## BaZnGa2Al [I-4m2]
LDA results
electronic DOS in a window of about ±0.2 eV centered on the Fermi energy: 0.315 states/eV per atom

## Ta<sub>4</sub>Nb<sub>5</sub> [P-3m1]
MACE-MPA-0 (machine-learned potential) results
softest optical mode frequency at q = 0 (negative if unstable): 64.13 cm^-1

## Cu3Au-type Pt<sub>3</sub>Sn
vdW-DF-C09 results
softest optical mode frequency at q = 0 (negative if unstable): 94.75 cm^-1

## Lu2Sn2O7 [C2/m]
vdW-DF results
ΔH<sub>f</sub>: -2.50 eV/atom

## SrPbAlTaO6 [F-43m]
HSE06 results
ΔH<sub>f</sub>: -2.74 eV/atom

## wolframite-type InVO<sub>4</sub> [P2/c]
PBEsol results
static ε<sub>r</sub>: 32.6

## Cu<sub>2</sub>Ga<sub>2</sub>Te<sub>3</sub>S [C2]
PET-OMat-S (machine-learned potential) results
ΔH<sub>f</sub>: -0.33 eV/atom

## La2CCl2 [P-3m1]
rVV10 results
softest optical mode frequency at q = 0 (negative if unstable): -98.22 cm^-1

## In<sub>2</sub>AlAs<sub>2</sub>Sb [Cm]
PBEsol results
K<sub>0</sub>: 55 GPa

## scheelite-type YVO<sub>4</sub> [I4<sub>1</sub>/a]
TM results
volume per atom: 11.8 Å^3/atom
experiment: YVO4 (I41/amd): volume = 13.28 Å³/atom (diffraction)

## TeCl3 [Cm]
rVV10 results
theoretical E<sub>g</sub> (direct): 2.380 eV

## pyrite-type ZnO<sub>2</sub>, +1% biaxial strain in the (110) plane
GW (G0W0@HSE06) results
theoretical E<sub>g</sub> (direct): 5.655 eV

## In<sub>5</sub>Al<sub>2</sub>As<sub>5</sub>Sb<sub>2</sub> [R3m]
r2SCAN results
ΔH<sub>f</sub>: -0.36 eV/atom

## MgIn<sub>3</sub> [I4/mmm], on the lattice of TiIn3
PBEsol results
softest optical mode frequency at q = 0 (negative if unstable): 72.07 cm^-1

## MgGeF<sub>6</sub> [Fm-3m], on the lattice of MgTiF6
PBEsol results
softest optical mode frequency at q = 0 (negative if unstable): 44.89 cm^-1
relative permittivity ε<sub>r</sub> (electronic contribution, averaged over directions): 1.948
mean long-wavelength refractive index: 1.396
birefringence (n<sub>e</sub> − n<sub>o</sub>): 0.000

## CoPdGe<sub>2</sub>Si<sub>2</sub> [R-3m]
PBEsol results
volume per atom: 15.0 Å^3/atom

## GaAuBi<sub>2</sub> [R3m]
vdW-DF results
electronic DOS in a window of about ±0.2 eV centered on the Fermi energy: 0.630 states/eV per atom
average band velocity magnitude at E<sub>F</sub>: 4.933 10⁵ m/s
arithmetic mean of the Voigt and Reuss shear moduli: 3.95 GPa
VRH Young's modulus: 11.39 GPa
elastic tensor component C<sub>11</sub>: 38.70 GPa
elastic tensor component C<sub>12</sub>: 27.49 GPa

## Ba<sub>2</sub>RuAlO<sub>6</sub> [Fm-3m]
PBEsol results
remark: not the ground state
electronic DOS in a window of about ±0.2 eV centered on the Fermi energy: 0.249 states/eV per atom
spin polarization near the Fermi level: 41.67 %
arithmetic mean of the Voigt and Reuss shear moduli: 100.0 GPa
VRH Young's modulus: 251.2 GPa
elastic tensor component C<sub>11</sub>: 268.3 GPa
elastic tensor component C<sub>12</sub>: 123.3 GPa

## NiAu<sub>3</sub> [P4/mmm]
optB86b-vdW+SOC results
electronic DOS in a window of about ±0.2 eV centered on the Fermi energy: 0.554 states/eV per atom

## cubic CsCdCl3 [Pm-3m], +3% biaxial strain in the (001) plane
PBEsol results
theoretical E<sub>gap</sub>: 1.53 eV
experiment: unstrained CsCdCl3 (P63/mmc): optical gap = 4.75 eV (optical absorption)

## CaZnHf<sub>2</sub>O<sub>6</sub> [Imm2]
G0W0+BSE results
BSE refractive index at 589 nm: 2.209

## MgAg<sub>2</sub>Cu [I4/mmm]
HSE06 results
softest optical mode frequency at q = 0 (negative if unstable): 85.72 cm^-1

## BeGePAs [Cc]
PET-OMAD-S+D3(BJ) (machine-learned potential) results
arithmetic mean of the Voigt and Reuss shear moduli: 53.85 GPa
VRH Young's modulus: 133.0 GPa
Poisson's ratio ν<sub>H</sub> in the Hill approximation: 0.235
speed of sound (longitudinal, polycrystalline): 5.958 km s⁻¹
transverse elastic wave velocity in the polycrystal: 3.508 km s⁻¹
θ<sub>D</sub>^el: 443.3 K

## Al<sub>5</sub>P<sub>2</sub>AsN<sub>2</sub> [I-4m2]
PET-MAD-S 1.6 (machine-learned potential) results
ΔH<sub>f</sub>: -0.81 eV/atom